DFT results

CuBiO2 in P6_3/mmc | DFT-PBEsol (remark: doubtful) | low-frequency dielectric constant: 52.6
beta-beryllium oxide, +4.5% (110) biaxial strain, out-of-plane dimension fixed | DFT-r2SCAN | low-frequency dielectric constant: 7.9 [experiment: unstrained BeO (wurtzite, P63mc): static permittivity = 6.5 (293 K, at 1 MHz)]
2H-CuAlO2 in P63/mmc, -3.6% biaxial strain in the (11-20) plane | r2SCAN+D3(BJ)-ATM | low-frequency dielectric constant: 8.9 [experiment: unstrained CuAlO2 (R-3m): static permittivity = 5.5 (single crystal, along c, polarized infrared reflectance)]
InLi2AsS4 in I-42m | DFT-PBEsol (remark: doubtful) | low-frequency dielectric constant: 21.4
strontium aluminum tantalate (Sr2AlTaO6) in I4/m | DFT-r2SCAN | low-frequency dielectric constant: 23.3 [experiment: Sr(Al0.5Ta0.5)O3 (cubic, Fm-3m): static permittivity = 11.78 (ordered)]
Zn4Se2STe in I-42m | DFT-r2SCAN | low-frequency dielectric constant: 9.7
MgAl2O4 in Cmcm, +1.5% uniaxial strain along [100] | DFT-r2SCAN | low-frequency dielectric constant: 15.4 [experiment: unstrained MgAl2O4 (spinel, Fd-3m): static permittivity = 8 (ceramic)]
Sc3K3SeS2Te3 in Cm | DFT-r2SCAN | low-frequency dielectric constant: 14.5